{"compound": "alpha-B₆O", "lab value": "density = 2.601 g/cm³", "method": "r2SCAN+rVV10", "calculated density [g/cm3]": 2.63, "energy relative to competing phases [meV per atom]": -42, "E_coh per atom [eV per atom]": 6.57}
{"compound": "Mg4HgS5", "space_group": "I-4", "system": "gap: HSE06", "method": "the Bethe-Salpeter equation (on r2SCAN's bands, from HSE06's gap)", "E_opt (lowest bright exciton, band gap from HSE06) [eV]": 3.17}
{"compound": "tetragonal Na₂ZnSnS₄", "method": "r²SCAN", "V/N [Å³/atom]": 24.6}
{"compound": "AgCu₁₆Mg₈Ge₇Te₃₂", "space_group": "I4̄2m", "method": "r2SCAN+rVV10", "bulk modulus [GPa]": 52}
{"compound": "Fe2SiO4", "space_group": "R3m", "lab value": "Fe2SiO4 (Pnma): shear modulus = 51 GPa (300 K, isotropic average), Young's modulus = 141 GPa (296 K, from the bulk modulus and Poisson's ratio measured by Chung)", "method": "r²SCAN", "modulus of rigidity [GPa]": 78, "elastic modulus (E) [GPa]": 209}
{"compound": "AgAu₅Ge", "space_group": "P4/mmm", "system": "(001) slab", "method": "RPA, on RPBE's structures", "E_ads^RPA(CO) [eV]": -0.05}
{"compound": "La₃Ni₄Si₄", "space_group": "Immm", "method": "r²SCAN", "formation energy [eV per atom]": -0.76}
{"compound": "CaCu2O2", "space_group": "I41/amd", "system": "(100) surface", "method": "r2SCAN+U+rVV10", "E_vac − E_VBM [eV]": 4.38}